Cr1 Mn2 Pt1 (#123), neutral Cr-on-Pt antisite defect (Cr_{Pt}), 32-atom supercell, elemental reference states by r2SCAN (remark: doubtful: the cell may not be fully relaxed) → defect formation energy 1.20 eV
AmP (Fm-3m) by r2SCAN → DOS near E_F (about ±0.2 eV) 1.549 states/eV per atom, Fermi velocity averaged over the Fermi surface 1.870 10⁵ m/s, spin polarization around the Fermi energy 99.83 %, largest local magnetic moment (spin contribution) 6.181 μB
Be1 Te3 Zn2 (11-20) (#156), thickness t = 8.4 Å by r2SCAN → electron affinity χ 3.13 eV
In6 P1 Sb5 (#8), neutral In vacancy (V_{In}) (site 5 of 6), 36-site supercell by PBEsol → theoretical occupied-unoccupied gap 0.000 eV
Au1 Ba1 Mg2 Pt1 (100) (#107), thickness t = 8.7 Å by r2SCAN → specific surface energy 0.85 J/m2
Ba6 Pt1 Sb2 (#157), In incorporated on the Sb sublattice (In_{Sb}), 1 out of 6 by r²SCAN+SOC → DOS near E_F (about ±0.4 eV) 0.801 states/eV per atom
Mo3 Rb1 Se3 (0001) (#176), thickness t = 11.2 Å by r2SCAN → specific surface energy 0.87 J/m2
Co1 Ni3 Pt2 (#8) by MACE-MPA-0 (machine-learned potential) → Voigt–Reuss–Hill shear modulus 91.77 GPa, Young's modulus (Voigt–Reuss–Hill average) 241.3 GPa, Hill-averaged Poisson ratio 0.314, longitudinal sound velocity v_l (polycrystalline) 5.010 km s⁻¹, transverse sound velocity v_t of the polycrystalline aggregate 2.607 km s⁻¹, θ_D^el 371.2 K
B4 O7 Pb1 (#31), Ga incorporated on the Pb sublattice (Ga_{Pb}), 1 out of 4 by N12 (remark: doubtful) → net spin magnetic moment per cell 0.333 μB, largest local magnetic moment (spin contribution) 0.149 μB
paramontroseite VO2 by PBEsol → average volume per atom 10.4 Å3/atom [observed: volume = 11.21 Å³/atom (diffraction)]
C6 Hf3 Nb1 Ta2 (#2) by r²SCAN+D3(BJ)-ATM → DOS near E_F (about ±0.4 eV) 0.262 states/eV per atom
Cu4 Ge1 Zn1 (#2) by PBEsol → DOS near E_F (about ±0.4 eV) 0.274 states/eV per atom
Cr4 Ta1 Ti1 (#216) by HSE06 → DOS near E_F (about ±0.4 eV) 0.405 states/eV per atom
Cd3 Li1 O4 Rb1 (#8) by PBEsol → shortest interatomic distance d_min 1.962 Å
monoclinic WO3 (P21/c) by HSE06 (remark: doubtful: it includes the strain energy of another functional's geometry) → E_form -2.12 eV/atom [observed: formation enthalpy = -201.45 kcal/mol (298 K, yellow form)]
Ni3In (P63/mmc) by BEEF-vdW → DOS near E_F (about ±0.2 eV) 1.081 states/eV per atom, spin polarization around the Fermi energy -42.87 %, largest local magnetic moment (spin contribution) 0.172 μB